When monoclinic VNbO$_5$ [Cm, no. 8] (ε$_{biax}$ = +2.4% in the (010) plane) is calculated with MACE-MPA-0 (machine-learned potential), the E$_{strained}$ − E$_{unstrained}$ is 7.918 meV atom⁻¹ and the mean in-plane stress σ$_∥$ (positive = tensile) is 3.545 GPa.

When monoclinic InCuTe$_2$ [C2/m, no. 12] (ε$_{biax}$ = -0.5% in the (100) plane) is calculated with GGA-PBE, the V/N is 25.1 A^3/atom. Measurements on unstrained InCuTe2 (I-42d) find a volume of 29.33 Å³/atom (diffraction).